cubic Laves phase NbCr2, substitutional molybdenum on the chromium site, substituted fraction x = 1/16
functional: DFT (LDA)
remark: doubtful: it includes the strain energy of another functional's geometry
substitution energy: 0.35 eV

AlN (space group F-43m), (110) surface, 9.3 Å film
functional: DFT (r2SCAN)
conduction band minimum below the vacuum level: 2.80 eV
measured: AlN (phase not stated): electron affinity 1.9 eV (clean surface, approximate)

HfSn3Se8 (space group P2/m, No. 10), substitutional sulfur on the selenium site (site 3 of 4), substituted fraction x = 1/16
functional: PBE+D3(BJ)
lattice constant a: 6.032 Å
b lattice parameter: 3.792 Å
lattice parameter c: 13.24 Å
mean distance between the dopant and its 3 nearest neighbours: 2.610 Å
volume change per atom: -0.695 %

rock-salt gallium nitride (space group Fm-3m, No. 225)
functional: DFT-PBEsol
atomic volume: 9.4 Å3/atom
measured: GaN (P63mc): volume 11.52 Å³/atom (diffraction)

Sn2PtS3Se3, neutral sulfur-on-tin antisite (next to 3 S and 3 Se) in a sheet, simulation box of 27 atoms
functional: HSE06@PBE
remark: doubtful
E_vac − E_VBM: 6.15 eV

Hf2ZrTiO8 (space group I-4)
functional: hybrid DFT (HSE06)
calculated largest Eg near the Fermi energy: 5.105 eV
calculated HOMO-LUMO gap: 5.105 eV

MoMn (space group Cmmm, No. 65)
functional: WC
D(E) averaged from about 0.2 eV below to about 0.2 eV above EF: 0.965 states/eV per atom
average vF: 4.323 10⁵ m/s
spin polarisation in the vicinity of the Fermi level: 39.70 %
maximum spin magnetic moment on a single atom: 1.632 Bohr magnetons

(110) CrAu4 surface (space group I4/m, No. 87), film thickness 13.8 Å
functional: PW91
magnetic moment per atom: 0.80 μB/atom

Fe12Pt3Pd (space group I4/mmm, No. 139), neutral platinum monovacancy (site 2 of 2), 32-atom cell, μi = μi(pure element)
functional: DFT (r2SCAN)
remark: doubtful: it includes the strain energy of another functional's geometry
E_form: 2.64 eV

(100) Al2SeS surface (space group Pmn2_1, No. 31), film thickness 3.7 Å
functional: DFT (LDA)
calculated Eg: 2.12 eV

TiSiO4 (space group Imm2), (110) surface, 4.9 Å film
functional: DFT-PBEsol
mean nearest-neighbour distance: 1.662 Å
slab thickness d between the centres of the outermost atoms: 4.543 Å
shortest interatomic distance: 1.545 Å

GaAlN2 (space group P4/mmm, No. 123)
functional: optB88-vdW
remark: doubtful: it includes the strain energy of another functional's geometry
E_f: -0.78 eV atom⁻¹

InSb (indium antimonide), (110)-oriented slab, thickness ≈ 14 Å, As substituted for the outermost Sb
functional: PBEsol+D3(BJ)
conduction band minimum below the vacuum level: 4.01 eV

(10-10) α-quartz silica surface (space group P3_121, No. 152), film thickness 10.0 Å
functional: DFT-PBE
calculated min. direct gap: 3.859 eV
measured: bulk SiO2 (P42/mnm): optical gap 8.75 eV (single crystal, 290 K, optical absorption threshold)

B2 AuZn (space group Pm-3m), neutral Zn-on-Au antisite, 32-atom cell
functional: DFT (r2SCAN)
D(E) averaged from about 0.4 eV below to about 0.4 eV above EF: 0.222 states/eV per atom

Ca4TeSe3 (space group Pm-3m)
functional: PET-MAD-S 1.6 (machine-learned potential)
E_f: -2.20 eV atom⁻¹